DFT results

We ran DFT-r2SCAN on Ni3As2Te2 (C2/m) and found that its crystallographic density D_x is 7.817 g cm⁻³, its average nearest-neighbor distance ⟨d_NN⟩ is 2.454 Å, its unit-cell edge length a is 11.78 Å, its unit cell dimension b is 3.722 Å, its unit-cell edge length c is 6.563 Å and its conventional unit-cell parameter β is 120.9 degrees.

When Ag3Rh3Ir6Al4 (Cm) (at 8 GPa) is calculated with DFT-r2SCAN, the maximum first-shell bond length around aluminum is 3.119 Å and the ΔV/V is -3.312 %.

When RbCrS2O8 (P-3) is calculated with DFT-HSE06, the computed band gap E_g is 5.0 eV.

When AuCuBi2O2S2 (P-4m2) is calculated with rev-vdW-DF2, the k (193 nm) is 2.332.

When indium gallium phosphide (In2Ga5P7) (R3m) is calculated with DFT-PBEsol, the formation energy from the elements is -0.3 eV atom⁻¹.

We ran DFT-PBEsol on CsSbF4 (C2) and found that its average volume per atom is 22 Å3/atom. Experiment gives CsSbF4 (Pbam) a volume of 20.03 Å³/atom (diffraction).

We ran rev-vdW-DF2 on titanium manganese selenide (TiMn2Se6) (P-3m1) (pressurized to 4 GPa) and found that its DOS near E_F (about ±0.2 eV) is 0.513 states/eV per atom, its spin polarisation near the Fermi level is -32.64 % and its maximum local spin moment is 2.644 μ_B.

When Mn2Co4GeSb (P4/mmm) is calculated with DFT-r2SCAN, the DOS near E_F (about ±0.2 eV) is 0.239 states/eV per atom, the spin polarisation near the Fermi level is 91.44 % and the maximum local spin moment is 3.552 μ_B.

We ran DFT-PBEsol on the Ta-Ni compound TaNi7 (Fm-3m) (-3% strain applied along the [110] axis) (remark: doubtful) and found that its spin polarisation near the Fermi level is -15.15 % and its maximum local spin moment is 0.205 μ_B.

We ran DFT-r2SCAN on tetragonal YC2 (I4/mmm) (+1.8% shear strain between [100] and [001]) and found that its DOS near E_F (about ±0.2 eV) is 0.243 states/eV per atom, its average Fermi velocity is 9.615 10⁵ m/s, its E_strained − E_unstrained is 0.175 meV/atom and its shear stress is 0.222 GPa.

When Li2ZnGeS2Se2 (Fmm2) is calculated with DFT-PBEsol, the average volume per atom is 21 Å3/atom.

We ran DD-r²SCANH on barium lead telluride (BaPb2Te3) (P-3m1) (+1% isotropic strain within the (0001) plane) and found that its lowest photon energy hν with α ≥ 10 μm⁻¹ is 2.342 eV, its reflectance at 589 nm is 39.26 %, its refractive index at 589 nm is 4.355, its k (589 nm) is 0.085, its refractive index at 193 nm is 0.899 and its k (193 nm) is 1.225.

We ran HSE06+D3 on yttrium aluminum chloride (YAlCl6) (C2) (-2% isotropic strain within the (001) plane) and found that its unit-cell edge length a is 6.313 Å, its unit cell dimension b is 10.94 Å, its unit-cell edge length c is 6.442 Å, its crystallographic density D_x is 2.599 g cm⁻³, its average nearest-neighbor distance ⟨d_NN⟩ is 2.362 Å and its shortest Cl–neighbor distance in the first coordination shell is 2.318 Å.

We ran DFT-r2SCAN on silver sodium chloride (AgNa4Cl5) (Immm) (cell parameters taken from KNa4Cl5) and found that its bulk elastic modulus is 19 GPa.

We ran B1WC on NaSrHfNbO6 (F-43m) and found that its computed band gap E_g is 3.9 eV.

When zirconium copper sulfide (ZrCu3S4) (P-43m) (-1.5% isotropic strain within the (001) plane) is calculated with DFT-r2SCAN, the average volume per atom is 21 Å3/atom.

When the Ir-Ni-Cu-Al compound Ir2NiCu2Al5 (Cm) is calculated with DFT-r2SCAN, the unit-cell edge length a is 11.96 Å, the unit cell dimension b is 4.141 Å, the unit-cell edge length c is 6.881 Å, the crystallographic density D_x is 8.222 g cm⁻³, the average nearest-neighbor distance ⟨d_NN⟩ is 2.453 Å and the conventional unit-cell parameter β is 123.3 degrees.

When lanthanum bismuth selenide (La6BiSe8) (Fm-3m) is calculated with DFT-PBEsol, the average volume per atom is 29 Å3/atom.

When ordered CuSr0.5Ca0.5MgSiN3 (C2) is calculated with DFT-r2SCAN, the electron effective mass is 0.44 m₀.

When Mn2Ti2CSi2 (I4/mmm) (cell parameters taken from Mn2Zr2CSi2) is calculated with PET-OMat-S (machine-learned potential), the bulk elastic modulus is 93 GPa.

When zirconium niobium gallium carbide (Zr3NbGa2C2) (P-3m1) (P-3m1-type order, 17% pairs of dissimilar atoms) is calculated with MACE-MPA-0 (machine-learned potential), the average volume per atom is 16 Å3/atom.

We ran WC on ordered CdAlSi0.5Ge0.5O4F (C2) and found that its computed minimum direct energy gap is 2.579 eV.

We ran PET-OMat-S (machine-learned potential) on Ti3NbMn4 (Pmmm) (+6.75% shear strain between [010] and [100]) and found that its E_strained − E_unstrained is 9.873 meV/atom and its shear stress is 3.524 GPa.

When potassium manganese fluoride (KMn2F7) (Cmmm) is calculated with DFT-PBEsol (remark: without LO-TO splitting), the highest optical phonon frequency at Γ is 512 1/cm.